First-principles data

PET-MAD-S 1.6 (machine-learned potential) predicts that Na4LiBr5 in I4/mmm (remark: without LO-TO splitting) has a highest Γ-point phonon frequency of 242 cm^-1.
PET-OMat-S (machine-learned potential) predicts that orthorhombic CuNiV in #44 (remark: without LO-TO splitting) has a highest Γ-point phonon frequency of 273 cm^-1.
GGA-PBE predicts that triclinic cesium strontium chloride in #1 (sheared by +2.25% between the [100] and [010] axes) has a strain energy per atom of 0.372 meV per atom and a τ of 0.139 GPa.
r²SCAN gives monoclinic Ge₃Ni₂Pt₂Si in #6 (-1.5% (010) biaxial strain) a density of electronic states g(E) within roughly 0.2 eV on either side of the Fermi level of 0.285 states/eV per atom, a strain energy per atom of 4.106 meV per atom and a mean biaxial stress (tension positive) of -2.929 GPa.
GGA-PBE gives tetragonal BTO in #99 (under biaxial strain of +2.4% in the (110) plane, other dimensions fixed) a strain energy per atom of 11.88 meV per atom and a mean biaxial stress (tension positive) of 5.584 GPa.
Experiment gives TeO2 (P42/mnm) a volume of 14.50 Å³/atom (diffraction). r²SCAN gives TeO2 in P42/mnm a mean atomic volume of 14.4 Å3/atom.
GGA-PBEsol gives NiAgCu2 in P21/m a density of electronic states g(E) within roughly 0.2 eV on either side of the Fermi level of 0.522 states/eV per atom.
GGA-PBEsol predicts that tetragonal BaHf₃O₉Sr₂ in #123 has a ΔH_f of -3.48 eV per atom.
PBE+D3(BJ) predicts that monoclinic ordered WSe₁.₇₅Te₀.₂₅ in #6 (under biaxial strain of +1.6% in the (001) plane, other dimensions fixed) has a strain energy per atom of 6.959 meV per atom and a mean biaxial stress (tension positive) of 3.377 GPa.
Experimentally, SiC (R3m) has a volume of 10.35 Å³/atom (diffraction). GFN1-xTB (tight binding) predicts that orthorhombic silicon carbide in #40 has a mean atomic volume of 12.0 Å3/atom.
GFN1-xTB (tight binding) predicts that Si7C3 in Imm2 (at 4 GPa) has a mean atomic volume of 15.0 Å3/atom.
Experiment gives Na3Sb (P63/mmc) at ambient pressure a volume of 29.48 Å³/atom (diffraction). PBE+D3(BJ) predicts that hexagonal sodium antimonide (pressurized to 6 GPa) has a mean atomic volume of 23.3 Å3/atom.
PBE+D3(BJ) predicts that orthorhombic AgF₂Li in #31 (remark: doubtful: it includes the strain energy of another functional's geometry) has a ΔH_f of -1.93 eV per atom.
LAK gives monoclinic ordered Mg₀.₇₅Zn₀.₂₅S in #12 (-2.4% (010) biaxial strain) an orientationally averaged effective hole mass (harmonic average) of 0.688 m_0.
HSE predicts that monoclinic B₃O₆Sc in #5 has a calculated VBM–CBM gap of 6.18 eV.
revTPSS gives orthorhombic ordered Ta₀.₇₅Nb₀.₂₅Si in #47 (remark: doubtful: it includes the strain energy of another functional's geometry) a ΔH_f of -0.11 eV per atom.
LDA predicts that tetragonal tantala in #139 has a structural energy difference relative to the Pmm2 form of 172.8 meV per atom.
GGA-PBE predicts that TaVS5 in Pm has a density of electronic states g(E) within roughly 0.2 eV on either side of the Fermi level of 0.616 states/eV per atom, a spin polarization near the Fermi level of 30.17 % and a largest local spin magnetic moment μ_spin of 0.374 μ_B.
As measured, unstrained LaAlO3 (perovskite) has a band gap of 5.6 eV (d-state bandgap). HSE06@PBE predicts that cubic LAO in #221 (-3% (110) biaxial strain) has a calculated VBM–CBM gap of 4.88 eV.
Experiment gives unstrained AgZn (phase not stated) a band gap of 0 eV (metallic, no gap). r2SCAN+D3(BJ) predicts that β′-AgZn in #221 (uniaxial [110] strain of +2.25%) has a calculated VBM–CBM gap of 0.00 eV.
GGA-PBE gives cubic Ru₂TaTi in #225 a ρ_calc of 11.68 g cm⁻³, a mean NN distance of 2.710 angstrom, a cell parameter a of 6.259 angstrom and a ⟨d_NN⟩ (Ru site, 8-fold coordination) of 2.710 angstrom.
GGA-PBEsol gives monoclinic Co₂Fe₅Ni₃ in #10 (uniaxial [010] strain of -2%) a mean atomic volume of 10.7 Å3/atom.
PET-OMat-S (machine-learned potential) gives tetragonal Al₇Pb in #123 a C44 of 21.21 GPa.
Experimentally, AlN (wurtzite, P63mc) has a bulk modulus of 210 GPa (300 K, adiabatic, derived from single-crystal stiffnesses). vdW-DF-C09 gives AlN in P-6m2 an incompressibility of 120 GPa.
PET-OMat-S (machine-learned potential) predicts that cubic PtSiTi in #216 has a ΔH_f of -0.95 eV per atom.
GGA-PBE gives monoclinic CdMg₃O₈Zn₄ in #6 a mean atomic volume of 12.8 Å3/atom.
GGA-PBEsol predicts that cubic AlAuHf in #216 has an incompressibility of 137 GPa.
GGA-PBE gives ZrTiO4 in Pmn21 (remark: doubtful) a conduction-band effective mass of 1.80 m_0.
GGA-PBE predicts that tetragonal Ba₂GaO₆Ta in #123 has a calculated lowest direct band-gap energy E_dir of 1.738 eV.
GGA-PBE gives rhombohedral ordered SnSe₀.₅Te₀.₅ in #166 (uniaxial [11̄00] strain of +3%) a cell parameter a of 4.503 angstrom, a c-axis length of 42.56 angstrom, a ρ_calc of 6.028 g cm⁻³, a mean NN distance of 3.099 angstrom, a shortest center-to-vertex distance in the Sn coordination polyhedron of 3.043 angstrom and a maximum distance from Sn to its first-shell neighbors of 3.206 angstrom.
Experiment gives Co (P63/mmc) a volume of 11.07 Å³/atom (diffraction). GGA-PBE predicts that hcp cobalt in #194 (initial structure: P3̄m1) has a mean atomic volume of 10.8 Å3/atom.
GGA-PBE predicts that rhombohedral GeO₆SnZn₂ in #146 (+1% (0001) biaxial strain) has a strain perpendicular to the (0001) plane of -0.716 %.